{"compound": "demicheleite-(Cl) (BiSCl)", "space_group": "Pnma", "system": "+1% biaxial strain in the (001) plane", "method": "DFT (LDA)", "cell volume per atom [A^3/atom]": 24.5, "experimental value": "unstrained BiSCl (Pnma): volume 25.33 Å³/atom (diffraction)"}
{"compound": "rock salt tin telluride", "method": "DFT (r2SCAN)", "cell volume per atom [A^3/atom]": 32.2, "experimental value": "volume 31.11 Å³/atom (diffraction)"}
{"compound": "rhombohedral InBNAs", "space_group": "#160", "method": "DFT-PBEsol", "cell volume per atom [A^3/atom]": 14.8}
{"compound": "tetragonal Si₂CGe", "space_group": "#115", "system": "biaxially strained by +1% in the (001) plane", "method": "DFT (r2SCAN)", "cell volume per atom [A^3/atom]": 15.3}
{"compound": "monoclinic GaSc₂AlN₄", "space_group": "#12", "method": "PET-OMAD-S (machine-learned potential)", "cell volume per atom [A^3/atom]": 10.0}
{"compound": "LiAlS2", "space_group": "P3m1", "system": "-1.5% biaxial strain in the (0001) plane", "method": "PET-OMat-S (machine-learned potential)", "cell volume per atom [A^3/atom]": 19.7}
{"compound": "CoPt2NiSi4", "space_group": "Pm", "system": "at 3 GPa", "method": "DFT-PBEsol", "cell volume per atom [A^3/atom]": 13.1}
{"compound": "orthorhombic Co₂HoCaSi₄", "space_group": "#71", "method": "DFT-PBE", "cell volume per atom [A^3/atom]": 16.2}
{"compound": "monoclinic GeSi₂O₆", "space_group": "#5", "system": "biaxially strained by +0.5% in the (010) plane", "method": "rigid-ion Morse (force field)", "cell volume per atom [A^3/atom]": 13.9}
{"compound": "tetragonal BiAgCs₂IBr₅", "space_group": "#107", "method": "DFT-PBEsol", "cell volume per atom [A^3/atom]": 36.3}
{"compound": "tetragonal ordered In₀.₆Ga₀.₄As", "space_group": "#119", "system": "biaxially strained by -1.5% in the (100) plane", "method": "CHGNet 0.3.0 (machine-learned potential)", "cell volume per atom [A^3/atom]": 27.0}
{"compound": "monoclinic Al₃CuTi₂", "space_group": "#8", "system": "biaxially strained by +0.75% in the (010) plane", "method": "MACE-MPA-0 (machine-learned potential)", "cell volume per atom [A^3/atom]": 15.4}
{"compound": "orthorhombic ordered Ta₀.₅Nb₀.₅N", "space_group": "#25", "method": "DFT-PBEsol", "cell volume per atom [A^3/atom]": 10.6}
{"compound": "hexagonal Ta₅P₆", "space_group": "#193", "system": "uniaxial strain ε = +2% along [11-20]", "method": "DFT-PBE", "cell volume per atom [A^3/atom]": 17.1}
{"compound": "Cu2InGaSe4", "space_group": "I-4", "method": "PET-OMAD-S (machine-learned potential)", "cell volume per atom [A^3/atom]": 22.8}
{"compound": "trigonal MoNbTaP₃", "space_group": "#156", "system": "biaxially strained by +2% in the (0001) plane", "method": "DFT-PBEsol", "cell volume per atom [A^3/atom]": 15.4}
{"compound": "cubic Cr₄FeMnS₈", "space_group": "#216", "method": "MACE-MPA-0 (machine-learned potential)", "remark": "not the ground state", "cell volume per atom [A^3/atom]": 18.3}
{"compound": "trigonal Cd₆S₅Se", "space_group": "#156", "method": "MACE-MPA-0 (machine-learned potential)", "cell volume per atom [A^3/atom]": 26.9}
{"compound": "orthorhombic BiSb₃Se₂Te₄", "space_group": "#44", "system": "at p = 1 GPa", "method": "DFT (r2SCAN)", "cell volume per atom [A^3/atom]": 29.9}
{"compound": "Zn2SSe", "space_group": "P3m1", "method": "PBE+D3", "cell volume per atom [A^3/atom]": 21.2}
{"compound": "cubic Sn₂Ag", "space_group": "#225", "method": "DFT (LDA)", "cell volume per atom [A^3/atom]": 24.2}
{"compound": "tetragonal Cu₂TiHfGe₂", "space_group": "#107", "method": "SevenNet-0 (machine-learned potential)", "cell volume per atom [A^3/atom]": 15.7}
{"compound": "Zr2S3Se", "space_group": "Imm2", "method": "DFT-PBEsol", "cell volume per atom [A^3/atom]": 23.2}
{"compound": "cubic Ni₇Hf₄Ge₆", "space_group": "#229", "system": "uniaxial strain ε = +0.8% along [001]", "method": "DFT (r2SCAN)", "cell volume per atom [A^3/atom]": 14.2}
{"compound": "trigonal GaInPAs", "space_group": "#156", "method": "MACE-MPA-0 (machine-learned potential)", "cell volume per atom [A^3/atom]": 25.2}
{"compound": "hexagonal Al₅W", "space_group": "#182", "method": "DFT (r2SCAN)", "cell volume per atom [A^3/atom]": 15.1}
{"compound": "LaB6", "space_group": "Pm-3m", "system": "+0.75% uniaxial strain along [001]", "method": "optB88-vdW", "cell volume per atom [A^3/atom]": 10.4, "experimental value": "unstrained LaB6 (Pm-3m): volume 10.26 Å³/atom (diffraction)"}
{"compound": "rhombohedral ordered In₁.₅Ga₀.₅O₃", "space_group": "#146", "system": "uniaxial strain ε = +2.4% along [0001]", "method": "DFT-PBE", "cell volume per atom [A^3/atom]": 12.5}
{"compound": "cubic MoBaO₃", "method": "r2SCAN+rVV10", "cell volume per atom [A^3/atom]": 13.1}
{"compound": "NiCrO4", "space_group": "Cmcm", "system": "-0.5% uniaxial strain along [100]", "method": "DFT-PBEsol", "cell volume per atom [A^3/atom]": 11.1, "experimental value": "unstrained NiCrO4 (Cmcm): volume 11.57 Å³/atom (diffraction)"}
{"compound": "tetragonal Al₂CoRu", "space_group": "#123", "method": "DFT-PBEsol", "cell volume per atom [A^3/atom]": 12.3}
{"compound": "monoclinic ZnAuP₃", "space_group": "#12", "system": "uniaxial strain ε = -1.5% along [100]", "method": "DFT-PBEsol", "cell volume per atom [A^3/atom]": 17.8}